When xenon [Im-3m, No. 229] is calculated with LDA, the calculated smallest direct gap is 5.828 eV. Experiment gives Xe (Fm-3m) a band gap of 9.28 eV (experimental value quoted from Haensel et al.).
We ran PET-MAD-S 1.6 (machine-learned potential) on IrAuS4 [P2/m, No. 10] and found that its shear modulus (Hill average) is 47.84 GPa, its Young's modulus (Hill average) is 114.4 GPa, its Poisson's ratio (Hill average) is 0.196, its longitudinal speed of sound in a polycrystal is 4.085 km/s, its transverse speed of sound in a polycrystal is 2.512 km/s and its elastic Debye temperature is 309.9 K.
We ran LDA on Ti2S3Se [Pm] and found that its calculated band gap is 0.00 eV.
When Cu3VS3Te [R3m] is calculated with HSE06, the electron effective mass is 1.75 electron masses.
When LaAg7O12 [Im-3, No. 204] is calculated with AM05, the calculated band gap is 0.00 eV.
We ran PBEsol+D3(BJ) on SnCl2F [I4/mmm] (at 4 GPa) (remark: doubtful: the gap is so narrow that the bands may be inverted) and found that its electron effective mass is 0.20 electron masses.
When CdBe3Se2Te2 [R3m, No. 160] is calculated with PBEsol, the electron effective mass is 0.18 electron masses.
We ran BEEF-vdW on SrMgSb [I4/mmm] (on the lattice of CaMgSb) and found that its density of states within about 0.2 eV of the Fermi level is 0.252 states/eV per atom.
When cinnabar (HgS) [P3221] (at 2 GPa) is calculated with HSE06+D3 (remark: doubtful: two programs disagree under rev-vdW-DF2), the electron effective mass is 0.44 electron masses. As measured, HgS (sphalerite, F-43m) at ambient pressure has an electron mass of 0.045 m_e.
We ran optPBE-vdW on VPt [P4/mmm] and found that its volume is 14.4 Å³ per atom. Measurements on it find a volume of 14.08 Å³/atom (diffraction).
We ran r2SCAN on Zr3RuZn2 [P4/mmm, No. 123] and found that its volume is 18.0 Å³ per atom.
We ran PBEsol on FeMnCo2Pd8 [P-31m, No. 162] and found that its magnetic moment is 1.09 μB per atom.